Computed values

At the Boltzmann equation in the hybrid HSE06 level, orthorhombic Cu2 Ge1 S2 Se1 (space group Imm2) shows a κ_C/(κ_P + κ_C) at 300 K (phonon BTE, HSE06) of 3.28 %, a κ_ph anisotropy ratio (max/min, 300 K, HSE06-BTE) of 1.42, a κ_L along the lowest-κ_L direction (HSE06, 300 K) of 2.96 W/m·K, a mean ratio of phonon linewidth to phonon frequency at 300 K from the Boltzmann equation with HSE06 force constants of 3.98 % and a direction-averaged lattice thermal conductivity κ_lat at 300 K from the HSE06 phonon BTE of 3.52 W/m·K. At the r2SCAN+rVV10 level, rhombohedral S2 Sc4 Te1(01-18) surface (space group R-3m) shows a vacuum work function of 3.1 eV. According to r2SCAN, triclinic Li1 Nb2 O5 (space group P1) has a density of 4.92 g/cm^3, an E_compound − E_competing phases of 47 meV/atom and an energy of cohesion of 6.33 eV atom⁻¹. According to r2SCAN+U, calcite-type NiCO3 has a maximum atomic magnetic moment μ_max of 1.72 μ_B, a magnetization of 0.00 T and an energy change from FM to the most stable non-FM ordering of -4 meV per magnetic atom. Experiment gives it an ordered moment of 1.9 μB (for Ni, at 4.5 K, by neutron diffraction, on a powder). At the r2SCAN, intrinsic part, bands filled at 300 K level, Ca2In5Bi (space group P4/mmm) shows a spin Hall conductivity (r2SCAN) of 697 ħ/e S/cm. At the HSE06 level, rhombohedral Al2 O6 Sr3 (space group R-3) shows a calculated energy band gap of 4.9 eV. In experiments on Al2 O6 Sr3 (Pa-3), the band gap is 6.3 eV. At the HSE06 level, triclinic Ga5 Sb3 Sn1 Te1 (space group P1) shows a calculated energy band gap of 0.8 eV. At the r2SCAN level, tetragonal Al8 Cu4 Tb1 (space group I4/mmm) shows a line resistivity at 8 nm linewidth and 300 K (square cross-section, r2SCAN with any spin-orbit coupling correction) of 32.5 μΩ cm, an electron Drude lifetime τ_D at T = 300 K from r2SCAN, with spin–orbit correction if any of 17.5 fs, a ρ_ph(77 K) from Ziman's formula (r2SCAN, with any SOC correction) of 1.68 μΩ cm, a r2SCAN plasma energy including any spin-orbit correction of 4.55 eV, a temperature coefficient of the phonon-limited resistivity at 300 K (r2SCAN, with any spin-orbit correction) of 0.386 % per K and a maximum-to-minimum directional resistivity ratio from r2SCAN with any spin-orbit coupling correction of 1.10. At the DD-RSH-CAM with spin-orbit coupling level, monoclinic Cd1 O6 Pb2 Te1 (space group C2/c) shows a calculated energy band gap of 4.0 eV. At the DD-RSH-CAM with spin-orbit coupling level, monoclinic Hf1 Mg2 O4 (space group C2/m) shows a calculated DD-RSH-CAM direct–fundamental gap difference E_g,dir − E_g of 0.00 eV. According to r2SCAN+U with the gap of HSE06, with independent particles, CaCoSi2O6 pyroxene has a film extinction coefficient at 193 nm of 0.08 and a 193 nm refractive index (RI) of the film of 1.98. At the r2SCAN level, orthorhombic Ca1 O11 Sn5 (space group Cmcm) shows a density of 5.74 g/cm^3, an E_compound − E_competing phases of 109 meV/atom and an energy of cohesion of 4.87 eV atom⁻¹. At the r2SCAN level, orthorhombic Ag3 F6 Pb1 (space group Cmmm) shows a calculated energy band gap of 0.1 eV. At the r2SCAN level, Nd2CoAl4Ge2 (space group I4/mmm) shows a density of 5.74 g/cm^3, an E_compound − E_competing phases of -1 meV/atom and a DOS(E_F) of 0.23 per eV per atom. According to r2SCAN+rVV10, rhombohedral Ca3 In4 La1 (space group R-3m) has a net magnetic moment μ of 0.0 μ_B/atom. At the r2SCAN level, the (0001) surface of SrZn2As2 (space group P-3m1) shows a surface formation energy of 0.5 J m⁻². At the rev-vdW-DF2 level, trigonal Al2 Mg2 Se3 Te2 (space group P-3m1) shows an enthalpy of formation of -0.9 eV atom⁻¹. At the r2SCAN level, tetragonal Al4 Ba1 (space group I4/mmm) shows a mean atomic volume of 24 Å³ per atom. According to r2SCAN+rVV10, cubic P (space group Pm-3m) has an enthalpy of formation of 0.1 eV atom⁻¹. Measurements on P (red) find a formation enthalpy of -18.4 kJ/mol (298 K). At the HSE06 level, tetragonal Cu1 Ga1 Ge1 S4 (space group I-4) shows a HSE06 Fermi surface complexity factor for electrons of 1.2, a minimum eigenvalue of the electron effective mass tensor at the HSE06 level of 0.33 mₑ, a HSE06 electron effective mass along the heaviest direction of 0.41 mₑ, a smallest HSE06 direct gap between the first and second conduction bands near the band edge of 0.70 eV, an assured electron complexity factor (HSE06) of 0.9 and an assured HSE06 electron DOS effective mass of 0.29 mₑ. At the r2SCAN+DMFT at 600 K with a fixed double counting level, rhombohedral Co1 Fe6 Ge1 (space group R-3m) (double counting: fixed, bands: r2scan, kelvin: 600) shows a relative change in ρ at one-tenth of the assumed scattering rate of 10 %, a paramagnetic-state power factor at 600 K from dynamical mean-field theory of 0.3 μW/(cm K²) and a paramagnetic DMFT electronic thermal conductivity at 600 K of 14.1 W/m·K. According to r2SCAN, tetragonal Au3 Cd4 K1 (space group P4/mmm) has an enthalpy of formation of -0.2 eV atom⁻¹. At the r2SCAN+rVV10 level, rhombohedral Bi4 Te3 (space group R-3m) shows a modulus of elasticity in shear of 19 GPa and an E of 47 GPa. At the r2SCAN level, orthorhombic C2 N1 Ti3 (space group Immm) shows a net magnetic moment μ of 0.0 μ_B/atom.